First-principles data

crystal  space group  system  functional  remark  result  lab value
orthorhombic Cu<sub>2</sub>GeSe<sub>3</sub>  -  Se-site Sb (Sb<sub>Se</sub>) (next to 3 Cu and 1 Ge), 1 in 15  PBEsol  doubtful: it relaxed to a cell whose proportions differ from the given one's by over 8%  density of states N(E) averaged over approximately E<sub>F</sub> ± 0.4 eV 0.258 states/eV per atom  -
Zn<sub>3</sub>La<sub>5</sub>  P4/mmm  neutral Zn self-interstitial (Zn<sub>i</sub>), 32-atom cell  HSE06  -  density of states N(E) averaged over approximately E<sub>F</sub> ± 0.4 eV 0.790 states/eV per atom  -
RhCa<sub>3</sub>Sr  P-1  neutral vacancy on the Rh sublattice (V<sub>Rh</sub>), 30-atom cell  r2SCAN+SOC  -  density of states N(E) averaged over approximately E<sub>F</sub> ± 0.4 eV 0.739 states/eV per atom  -
Zn<sub>6</sub>Au<sub>3</sub>La<sub>2</sub>  P31m  neutral Au-on-Zn antisite (Au<sub>Zn</sub>) (8-fold site), 33-atom cell  PBEsol  -  density of states N(E) averaged over approximately E<sub>F</sub> ± 0.4 eV 0.560 states/eV per atom  -
Cu<sub>2</sub>C<sub>3</sub>S<sub>3</sub>  P-1  S-site Pt (Pt<sub>S</sub>) (site 2 of 3), 1 in 12  r2SCAN+SOC  -  density of states N(E) averaged over approximately E<sub>F</sub> ± 0.4 eV 0.239 states/eV per atom  -
cubic NbBaO<sub>3</sub>  -  -  TM  -  density of states N(E) averaged over approximately E<sub>F</sub> ± 0.4 eV 0.257 states/eV per atom  -
Co<sub>2</sub>BaS<sub>3</sub>  Cmcm  S-site I (I<sub>S</sub>) (4-fold site), 1 in 12  r2SCAN  -  density of states N(E) averaged over approximately E<sub>F</sub> ± 0.4 eV 0.464 states/eV per atom; DOS spin polarization near E<sub>F</sub> -15.82 %; net magnetic moment of the simulation cell (spin only) 17.06 Bohr magnetons; largest local spin magnetic moment μ<sub>spin</sub> 2.062 Bohr magnetons  -
HfZrIrW3  R3m  -  r2SCAN  -  density of states N(E) averaged over approximately E<sub>F</sub> ± 0.4 eV 0.733 states/eV per atom; Hill shear modulus 85.92 GPa; E<sub>VRH</sub> 230.0 GPa; Poisson's ratio (Hill) 0.339; longitudinal wave speed c<sub>L</sub> in a polycrystal 4.733 km s⁻¹; speed of sound (shear waves, polycrystal) 2.338 km s⁻¹  -
Ba2S  P4/nmm  neutral Ba interstitial, 24-atom cell  LDA  -  density of states N(E) averaged over approximately E<sub>F</sub> ± 0.4 eV 0.677 states/eV per atom  -
AgMgF<sub>4</sub>  P2<sub>1</sub>/c  neutral interstitial H (H<sub>i</sub>), 24-atom cell  HSE06  -  density of states N(E) averaged over approximately E<sub>F</sub> ± 0.4 eV 0.204 states/eV per atom  -
AlFe<sub>2</sub>Ge  Fm-3m  Fe-site Zn (Zn<sub>Fe</sub>), 1 in 16  PBEsol  -  density of states N(E) averaged over approximately E<sub>F</sub> ± 0.4 eV 0.780 states/eV per atom; largest local spin magnetic moment μ<sub>spin</sub> 0.000 Bohr magnetons; DOS spin polarization near E<sub>F</sub> -0.94 %  -
Sn<sub>2</sub>PtSc<sub>6</sub>  P31m  neutral vacancy on the Sc sublattice (V<sub>Sc</sub>) (13-fold site), 27-atom cell  r2SCAN  -  density of states N(E) averaged over approximately E<sub>F</sub> ± 0.4 eV 1.063 states/eV per atom  -
LaIrRhSb2  P4/nmm  neutral Sb vacancy (4-fold site), 30-atom cell  SG4  -  density of states N(E) averaged over approximately E<sub>F</sub> ± 0.4 eV 0.686 states/eV per atom  -
Ni<sub>6</sub>TaHf  P-6m2  Ni-site Pt (Pt<sub>Ni</sub>) (site 1 of 2), 1 in 18  HSE06  -  density of states N(E) averaged over approximately E<sub>F</sub> ± 0.4 eV 0.277 states/eV per atom  -
RuMgSi<sub>4</sub>  Fmmm  neutral Si self-interstitial (Si<sub>i</sub>), 24-atom cell  r2SCAN  doubtful: the cell, or its vacuum, may be too small for this result  density of states N(E) averaged over approximately E<sub>F</sub> ± 0.4 eV 0.215 states/eV per atom  -
FeZr<sub>2</sub>Sc  P4mm  -  r2SCAN  -  density of states N(E) averaged over approximately E<sub>F</sub> ± 0.4 eV 0.833 states/eV per atom  -
L10 CuAu  -  Au-site Si (Si<sub>Au</sub>), 1 in 16  BEEF-vdW  -  density of states N(E) averaged over approximately E<sub>F</sub> ± 0.4 eV 0.292 states/eV per atom  -
Sn<sub>5</sub>AgAu<sub>6</sub>  Pm  neutral vacancy on the Sn sublattice (V<sub>Sn</sub>) (site 5 of 5), 24-atom cell  PBEsol  -  density of states N(E) averaged over approximately E<sub>F</sub> ± 0.4 eV 0.375 states/eV per atom  -
GaRh<sub>2</sub>YSi  P4/nmm  -  r2SCAN+SOC  -  density of states N(E) averaged over approximately E<sub>F</sub> ± 0.4 eV 0.536 states/eV per atom  -
Al<sub>12</sub>NbZr<sub>3</sub>  P4mm  neutral vacancy on the Zr sublattice (V<sub>Zr</sub>) (site 1 of 3), 64-atom cell  rev-vdW-DF2  -  density of states N(E) averaged over approximately E<sub>F</sub> ± 0.4 eV 0.301 states/eV per atom  -
Ga<sub>4</sub>ZnIr  I4/mcm  -  PBEsol  -  density of states N(E) averaged over approximately E<sub>F</sub> ± 0.4 eV 0.418 states/eV per atom  -
Hf<sub>4</sub>SbAs<sub>2</sub>P  P-6m2  Sb-site Bi (Bi<sub>Sb</sub>), 1 in 4  r2SCAN  -  density of states N(E) averaged over approximately E<sub>F</sub> ± 0.4 eV 0.284 states/eV per atom  -
awaruite (FeNi<sub>3</sub>)  -  Fe-site Ti (Ti<sub>Fe</sub>), 25% Ti  LDA  -  density of states N(E) averaged over approximately E<sub>F</sub> ± 0.4 eV 0.862 states/eV per atom; DOS spin polarization near E<sub>F</sub> -40.83 %; net magnetic moment of the simulation cell (spin only) 14.12 Bohr magnetons; largest local spin magnetic moment μ<sub>spin</sub> 2.898 Bohr magnetons  -
Sn<sub>2</sub>LaMg  I-42m  La-site Y (Y<sub>La</sub>) (12-fold site), 1 in 8  HSE06  -  density of states N(E) averaged over approximately E<sub>F</sub> ± 0.4 eV 0.220 states/eV per atom  -
InZn<sub>3</sub>Ca<sub>4</sub>  Fmmm  -  N12  -  density of states N(E) averaged over approximately E<sub>F</sub> ± 0.4 eV 0.624 states/eV per atom  -
Mn<sub>2</sub>LaSr<sub>2</sub>O<sub>7</sub>  I4mm  -  optPBE-vdW  -  density of states N(E) averaged over approximately E<sub>F</sub> ± 0.4 eV 0.145 states/eV per atom; DOS spin polarization near E<sub>F</sub> 36.19 %; largest local spin magnetic moment μ<sub>spin</sub> 3.129 Bohr magnetons  Mn2LaSr2O7 (bilayer Ruddlesden-Popper, tetragonal, type-A AFM, I4/mmm): ordered moment 2.63 μB (for Mn, 20 K, single crystal neutron diffraction)
Pu3Si2  P4/mbm  Ga substituting for Si, 1 in 12  BEEF-vdW  -  density of states N(E) averaged over approximately E<sub>F</sub> ± 0.4 eV 2.772 states/eV per atom; DOS spin polarization near E<sub>F</sub> 77.43 %; net magnetic moment of the simulation cell (spin only) 102 Bohr magnetons; largest local spin magnetic moment μ<sub>spin</sub> 5.470 Bohr magnetons  -
ReMo<sub>3</sub>S<sub>6</sub>Se<sub>2</sub>  Pmm2  -  LDA  -  density of states N(E) averaged over approximately E<sub>F</sub> ± 0.4 eV 0.295 states/eV per atom  -
Y4Ge2N  I4/mmm  As substituting for Ge, 1 in 10  PBEsol  -  density of states N(E) averaged over approximately E<sub>F</sub> ± 0.4 eV 0.617 states/eV per atom  -
Au<sub>4</sub>Pd  I4/m  -  LDA  -  density of states N(E) averaged over approximately E<sub>F</sub> ± 0.4 eV 0.333 states/eV per atom  -
romarchite (SnO)  -  Sn-site Sb (Sb<sub>Sn</sub>), 25% Sb  vdW-DF-cx  -  density of states N(E) averaged over approximately E<sub>F</sub> ± 0.4 eV 0.231 states/eV per atom  -
SnSc<sub>2</sub>N  P6<sub>3</sub>/mmc  neutral N self-interstitial (N<sub>i</sub>), 32-atom cell  LDA  -  density of states N(E) averaged over approximately E<sub>F</sub> ± 0.4 eV 0.355 states/eV per atom  -